| compound | symmetry | method | energy of formation [eV per atom] | measured |
|---|---|---|---|---|
| La2(CN2)3 | C2/m, no. 12 | r²SCAN | -0.88 | La2(CN2)3 (phase not stated): formation enthalpy = -229 kcal/mol (298 K) |
| mercury aluminum telluride HgAl2Te4 | I-4, no. 82 | r²SCAN | -0.48 | - |
| iron bromide FeBr3 | R-3c, no. 167 | r2SCAN+rVV10 | -0.61 | FeBr3 (R-3): formation enthalpy = -268.2 kJ/mol (298 K) |
| HfFe5 | P63mc | r²SCAN | -0.11 | - |
| Y-Pt-In compound YPt2In | P6_3/mmc, no. 194 | HSE06 | -1.11 | - |
| HfFe3Co8Al4 | Pm-3m | r²SCAN | -0.40 | - |
| Hf-Ni compound HfNi3 | Pm-3m, no. 221 | r²SCAN | -0.47 | HfNi3 (P63/mmc): formation enthalpy = -200 kJ/mol |
| Rb2AsTe3 | C2/m, no. 12 | r2SCAN+rVV10 | -0.61 | - |